LuMn2Ge2 (I4/mmm): calculated and measured properties

Lattice constant c: calculated: r2SCAN 10.89 Å; PBEsol 10.61 Å | expt.: 10.809 Å (300 K)
Lattice constant a: calculated: r2SCAN 4.022 Å; PBEsol 3.836 Å | expt.: 3.939 Å (300 K)